Calculated properties

Formula, Symmetry, System, experiment, Method, Remark, Work function [eV]
InGaSeTe, -, "Cd substitutional on In (CdIn) in a sheet, 25% Cd doping", -, vdW-DF-C09, doubtful, 4.96
theta-Al2Cu(101) surface, -, 5.7 Å slab, -, PBE, -, 4.43
monoclinic PdNiGeSi(001) surface, P2_1, 16.7 Å slab, -, r2SCAN, -, 4.52
Bi, -, "(11-20) film, about 9 Å thick, with Sn for the outermost Bi", -, PBE, -, 4.17
orthorhombic Hf2Mo2CN(100) surface, Cmmm, 10.4 Å slab, -, PBEsol, -, 3.76
rhombohedral TlGaSeTe, R3m, "freestanding sheet, 2-layer", -, PBE+D3(BJ), doubtful, 4.54
palladium platinum cobalt oxide Pd2PtCo3O6, -, "(100) slab, slab thickness of about 13 Å, surface indexed in the ordered cell", -, PBE, -, 5.13
rock-salt TiN, Fm-3m, "(001) surface, 10.6 Å film", TiN (Fm-3m): work function = 4.5 eV (approximate value), PBE, -, 2.92
WP, P-6m2, "(11-20) surface, 4.8 Å film", -, PBEsol, -, 4.53
tetragonal Hf2ZrCN2(110) surface, I4mm, 9.1 Å slab, -, PBEsol, -, 2.59
rhombohedral TiHfCN(11-20) surface, R3m, 6.3 Å slab, -, PBE, -, 3.36
tetragonal tungsten disilicide(001) surface, -, 11.7 Å slab, WSi2 (I4/mmm): work function = 4.62 eV, PW91, -, 4.52
fluorite-type cobalt disilicide(111) surface, Fm-3m, 12.3 Å slab, CoSi2 (Fm-3m): work function = 4.4 eV (approximate mid-value of reported values), PBEsol, -, 5.07
cubic intermetallic CoCu3(111) surface, Pm-3m, 6.1 Å slab, -, PBE, -, 4.82
rock-salt hafnium carbide(110) surface, -, 9.7 Å slab, HfC (Fm-3m): work function = 4.63 eV, PBEsol, -, 3.56
1T-Nb2CS2, -, "freestanding sheet, 3-layer", -, LDA, -, 5.83
BaCo2As2, I4/mmm, "(101) surface, 11.0 Å film", -, PBE, -, 3.96
tetragonal intermetallic NbGa3(100) surface, I4/mmm, 9.4 Å slab, -, optB86b-vdW, -, 4.61
ε-Cu3Sn, Pmmn, "(100) surface, 6.4 Å film", -, PBEsol, -, 4.67
nickel diphosphide (NiP2), -, "(001) slab, thickness ~14 Å, Se replacing the outermost P atoms", -, PBEsol, -, 4.82
orthorhombic intermetallic WMo(100) surface, Cmmm, 9.4 Å slab, -, PBE, -, 3.38
hcp nickel(0001) surface, -, 14.1 Å slab, "Ni (Fm-3m): work function = 5.03 eV (Richardson value with A = 1380 A/cm2K2, thermionic emission)", PBEsol, -, 5.23
orthorhombic cesium copper niobium selenide Cs2CuNbSe4(100) surface, Fddd, 7.2 Å slab, -, PBE, -, 3.69
copper (Cu), -, "(001) slab, 16.3 Å slab", "work function = 4.59 eV (fcc, single crystal, (001) face)", LDA, -, 4.92
rhombohedral intermetallic AlIr(11-20) surface, R-3m, 7.0 Å slab, -, PBE, -, 4.41
tetragonal Ti2HfCN2(110) surface, I4/mmm, 8.8 Å slab, -, PBEsol, -, 3.08
PtF4, Fdd2, "(010) surface, 9.6 Å film", -, optB88-vdW, -, 8.19
tetragonal intermetallic Cr2In(110) surface, I4/mmm, 4.3 Å slab, -, r2SCAN+rVV10, -, 4.88
trigonal intermetallic NiCuAl(11-20) surface, P3m1, 6.6 Å slab, -, PBEsol, -, 4.51
L12 TiNi3(111) surface, Pm-3m, 8.2 Å slab, -, r2SCAN, -, 4.96
HfTe2, P-3m1, "sheet, 2 layers", -, LDA, -, 5.01
B20 nickel monosilicide(001) surface, -, 8.9 Å slab, NiSi (Pnma): work function = 4.84 eV, r2SCAN, -, 4.80